- InAlGa2O6 in R3, +1% uniaxial strain along [1-100]: PBE V/N 10.5 Å³ per atom
- cubic CdTe, +2% (111) biaxial strain: PBEsol+D3 (remark: without LO-TO splitting) top zone-centre optical mode 144 cm^-1; vs expt.: unstrained CdTe (F-43m): highest zone-centre phonon = 141 cm⁻¹ (Raman scattering)
- orthorhombic ordered Ta0.5Nb0.5WSe4 in Pmm2, -3.6% (010) biaxial strain: GFN1-xTB (tight binding) mean density of states in a window of roughly ±0.4 eV centred on EF 0.528 states/eV per atom, strain energy per atom 25.40 meV/atom, avg. in-plane stress (+ = tension) -5.985 GPa
- trigonal ordered ZnS0.5Se0.5 in P3m1: LDA lowest optical phonon frequency at Γ (imaginary shown as negative) 59.95 cm^-1
- tetragonal Co3Pt2Ni3 in P-4m2, +1.6% (001) biaxial strain: SevenNet-l3i5 (machine-learned potential) V/N 12.3 Å³ per atom
- trigonal Ga3Al3As5Sb in P3m1: GFN1-xTB (tight binding) V/N 23.7 Å³ per atom
- MgCdZn2S4 in P3m1, +0.5% biaxial strain in the (0001) plane: PBEsol strain energy per atom 0.276 meV/atom, avg. in-plane stress (+ = tension) 0.562 GPa
- tetragonal Ba2Zr6BCl17 in I4/m, -1.2% (110) biaxial strain: PBEsol V/N 24.4 Å³ per atom; vs expt.: unstrained Ba2Zr6BCl17 (I4/m): volume = 25.01 Å³/atom (diffraction)
- rhombohedral SnHfO3 in R-3, +3% (0001) biaxial strain: r2SCAN+rVV10 (remark: doubtful: two programs disagree under rev-vdW-DF2) c-axis lattice parameter 19.61 Å
- zinc-blende CdS in F-43m: r2SCAN arithmetic mean of the Voigt and Reuss shear moduli 17.07 GPa, Young's modulus (Voigt–Reuss–Hill average) 46.87 GPa, C11 73.62 GPa, C12 55.29 GPa, C44 25.86 GPa; vs expt.: CdS (P63mc): Young's modulus = 45 GPa; CdS (hexagonal, P63mc): shear modulus = 15 GPa (polycrystal, 293 K)
- tetragonal La2Ag4TlCd in P4/mmm, shear strain of +3.6% between the [001] and [110] directions: PET-MAD-S 1.6 (machine-learned potential) strain energy per atom 1.257 meV/atom, shear stress τ 0.460 GPa
- rhombohedral TiBiFe2O6 in R3, -1% (0001) biaxial strain: PBEsol a-axis length 5.217 Å, c-axis lattice parameter 14.24 Å, density 6.894 g/cm3, avg. NN distance rNN 1.977 Å, distance from bismuth to the closest atom in its first coordination shell 2.267 Å, longest Bi–X distance (X = first-shell neighbor) 2.457 Å